PBE+D3(BJ) run on Sn3MgO4 in P4mm finished: mean electron mass = 0.49 electron masses
PBEsol run on YLuO3 in P-3m1, +1% biaxial strain in the (0001) plane finished: strain normal to the (0001) plane = -1.121 %
PET-OMat-S (machine-learned potential) run on TiCo in Pm-3m, +1.5% biaxial strain in the (001) plane, other dimensions held (remark: without LO-TO splitting) finished: top optical phonon = 205 cm⁻¹
HSE06@PBE run on Ga2PAs in P3m1 finished: theoretical smallest direct gap = 1.800 eV [observed: GaP0.5As0.5 (alloy, F-43m): smallest direct gap 2.04 eV (polycrystal, 1e+17 carriers per cm³, 300 K, electroreflectance)]
PBE run on Cs2Au2I3Cl3 in Fmm2, -1.2% uniaxial strain along [001] finished: hole mass (harmonic mean over directions) = 0.301 m_e, uniaxial stress, positive in tension = -0.188 GPa
MACE-MPA-0 (machine-learned potential) run on LaO (lanthanum monoxide) in Fm-3m, on the lattice of CeO finished: bulk modulus = 244 GPa
PBE run on LiTaF6 (lithium hexafluorotantalate) in R-3 finished: volume = 16 Å³ per atom
PET-OMat-S (machine-learned potential) run on ScSr2VO6 in P4/mmm (remark: without LO-TO splitting) finished: top optical phonon = 733 cm⁻¹
PBE run on Sc2GaN3 in P-3m1, on the lattice of Sc2InN3 finished: theoretical smallest direct gap = 1.985 eV
PBE+D3(BJ) run on Ta2Pt2SSe7 in Pm, +0.75% biaxial strain in the (001) plane finished: density of states within about 0.4 eV of the Fermi level = 0.360 states/eV per atom, energy relative to the unstrained cell = 1.022 meV/atom, mean in-plane stress, positive in tension = 1.108 GPa
PBEsol run on BaMoP2O8 in C2/m finished: lattice constant a = 8.370 Å, lattice constant b = 5.268 Å, lattice constant c = 7.726 Å, density = 4.136 g/cm³, mean distance to the nearest neighbour = 1.678 Å, β of the conventional cell = 93.94 ° [observed: a = 8.211, b = 5.276, c = 7.816 Å (diffraction structure refinement, on the paper's own axes)]
PBE run on CuZnAlAs2 in Pmmm (remark: doubtful) finished: density of states at the Fermi level = 0.478 states/eV per atom
PBE0@PBE run on LiNaClBr in R3m, +3% biaxial strain in the (0001) plane finished: theoretical smallest direct gap = 6.387 eV
rSCAN run on h-boron nitride, +2.25% shear strain between [11-20] and [1-100] finished: theoretical band gap = 4.0 eV [observed: unstrained BN (hexagonal, P63/mmc): band gap 5.9 eV (direct)]
PBEsol run on Hf2Nb2TaC5 in R3m finished: volume = 11 Å³ per atom
MACE-MPA-0+D3(BJ) (machine-learned potential) run on NaLaZr2O6 in P4/mmm (remark: without LO-TO splitting) finished: top optical phonon = 789 cm⁻¹
HSE06@PBE run on Ga3AlAs4 in Cm finished: theoretical smallest direct gap = 1.506 eV [observed: Ga0.75Al0.25As (alloy, F-43m): band gap 1.81 eV (film, 300 K, direct, reflectivity)]
PBE run on B2S2Te in I41md, -3.6% uniaxial strain along [110], other dimensions held finished: energy relative to the unstrained cell = 10.37 meV/atom, uniaxial stress, positive in tension = -5.582 GPa
PBEsol run on Ni3Fe4 in C2/m finished: density of states within about 0.2 eV of the Fermi level = 1.076 states/eV per atom, spin polarisation near the Fermi level = -44.05 %, largest spin moment on one atom = 2.530 μB
r²SCAN+D3(BJ)-ATM run on YScSi2O7 in C2, +3.6% biaxial strain in the (001) plane, other dimensions held finished: hole mass (harmonic mean over directions) = 2.212 m_e
PBEsol run on Pb2SSe in R-3m finished: bulk modulus = 57 GPa
r²SCAN+rVV10 run on Sn2SiC in Cm (remark: doubtful: the k-mesh, or the interpolation on it, may be too coarse) finished: density of states within about 0.2 eV of the Fermi level = 0.273 states/eV per atom
LDA run on Re2SSe3, two-dimensional crystal, on the lattice of W2SSe3 (remark: doubtful) finished: work function = 4.5 eV
PBEsol run on CdHg2Te3 in Cm finished: energy of formation = -0.2 eV per atom
r2SCAN run on Nb2CN in Pmm2, -2% biaxial strain in the (100) plane finished: volume = 11 Å³ per atom
r2SCAN run on 3C-SiC in F-43m finished: longitudinal speed of sound in a polycrystal = 12.45 km/s, transverse speed of sound in a polycrystal = 7.963 km/s, elastic Debye temperature = 1196 K [observed: longitudinal speed of sound 11.2 km/s (cubic), Debye temperature 1200 K (3C); SiC (phase not stated): transverse speed of sound 7.6 km/s (macroscopically isotropic)]
PBE+U run on Ba4AgV3O12 in Im-3m finished: energy of formation = -2.6 eV per atom
r2SCAN run on AgCuAl2 in P2/m finished: volume = 15 Å³ per atom
GFN1-xTB (tight binding) run on W6Mo in Fmmm, -1% biaxial strain in the (010) plane finished: energy relative to the unstrained cell = 5.312 meV/atom, mean in-plane stress, positive in tension = -5.061 GPa
PBE run on rock-salt YS in Fm-3m finished: density of states within about 0.2 eV of the Fermi level = 0.439 states/eV per atom, mean Fermi velocity = 8.976 10⁵ m/s, Drude plasma energy (mean over directions) = 6.946 eV, resistivity times mean free path, ρλ (mean over directions) = 9.724 10⁻¹⁶ Ω m²
PBEsol run on Ga2AlAs3 in Imm2, +2% biaxial strain in the (001) plane finished: mean in-plane stress, positive in tension = 2.088 GPa
PET-OMat-S (machine-learned potential) run on Ti2Mo3Co3 in Amm2 finished: energy of formation = 0.1 eV per atom